First-principles data

r2SCAN gives Ni2Cu3 [C2/m] a magnetization M of 0.17 μB per atom.

r2SCAN+rVV10 gives the (110) face of Fe5Co2Pt2Ni [P4mm] (5.7 Å thick layer) a magnetization M of 2.06 μB per atom.

Measurements on undoped Ga2PAs (alloy, F-43m) find a band gap of 2.0 eV (300 K). WC predicts that O_P (site 1 of 2) in Ga2PAs [Cm] (biaxial ε∥ = +2% in (010) ({110} in cubic indices), 12.5% O) has a computed largest eigenvalue gap in the neighborhood of the Fermi level of 0.225 eV and a computed HOMO-LUMO gap of 0.000 eV.

HSE06 gives the (110) surface of CoCr2Te4 [C2/m] (11.2 Å film) a WF of 5.21 eV.

HSEsol gives In_Ag in Ru2NiAg [Cmmm] (1 out of 9) a DOS within ~0.4 eV of EF of 0.797 states/eV per atom.

r2SCAN predicts that Cu substituting for Mg in Mg2Pt3Si [R-3m] (1 in 8) has a DOS within ~0.4 eV of EF of 0.239 states/eV per atom.

GW (G0W0 from r2SCAN) predicts that Mn_Ta in Ba4Ta2O9 [P6_3/m] (1 out of 4) has a computed HOMO-LUMO gap of 1.753 eV.

r2SCAN gives the (11-20) face of Pt2Cu3Al2 [R3m] (4.1 Å thick layer) a surface energy of 1.69 J m⁻².

r2SCAN predicts that neutral Vac_P in MnNi5P [P4/mmm] (vs. pure elements, 28 atoms/cell) has a formation energy E_f of 4.03 eV.

HSE06 gives Ti5Nb4 [Fmmm] an enthalpy of formation of 0.10 eV/atom.

r2SCAN predicts that Rh_In in delafossite CuInO2 (1 out of 7) has a lattice parameter along the a axis of 3.278 angstrom, a cell length c of 17.25 angstrom, a ⟨d⟩ from the doped site to its 6 NNs of 2.068 angstrom and a volume change per atom of -2.154 %.

PBEsol predicts that the (001) face of Ba2IrO4 [I4/mmm] (13.2 Å thick layer) has a WF of 2.01 eV.

MVS gives neutral Pt_Bi in Pt5InBi [P4/mmm] (28-atom supercell) a DOS within ~0.4 eV of EF of 0.540 states/eV per atom.

r2SCAN+rVV10+SOC predicts that Cd_Pd in Pd3AuSn2Sb6 [R-3] (1 out of 6) has a DOS within ~0.4 eV of EF of 0.436 states/eV per atom.

PBEsol gives neutral Vac_Ge (site 2 of 2) in Sn5Ge2Si3 [Imm2] (30-atom supercell) a DOS within ~0.4 eV of EF of 0.271 states/eV per atom.

MACE-MPA-0 (machine-learned potential) gives ZnCdHg2Te4 [P-42m] a shear sound speed (polycrystalline) of 1.499 km s⁻¹ and a θD^el of 152.8 K.

PET-MAD-S 1.6 (machine-learned potential) predicts that the (10-10) surface of Li3YAs2 [P-3m1] (10.9 Å film) has a surface energy of 1.21 J m⁻².

HISS predicts that Zr3Nb2N5 [C2/m] has a computed energy band gap of 0.00 eV.

PBEsol predicts that Zr2ScPt3Zn3 [Amm2] has a K0 of 149 GPa.

r2SCAN+D3(BJ)+SOC predicts that HfZr3Se6Te2 [P3m1] has a DOS within ~0.4 eV of EF of 0.169 states/eV per atom.

LDA gives Ir substituting for Ru in CsCl-type RuSi [Pm-3m] (1 in 16) a DOS within ~0.4 eV of EF of 0.207 states/eV per atom.

r2SCAN predicts that a neutral Cu-on-Ge antisite in YCu6Ge2 [P4/mmm] (36-atom cell, from the pure elements) (remark: doubtful) has a formation energy E_f of 0.63 eV.

r2SCAN predicts that a neutral H interstitial in MgSc2Ni [P4/mmm] (32-atom cell) has a maximum displacement of a host atom from its unrelaxed position of 0.165 angstrom.

PBEsol gives K2TiBrCl5 [I4mm] (remark: doubtful) a hole eff. mass (directional harmonic avg.) of 1.109 mₑ.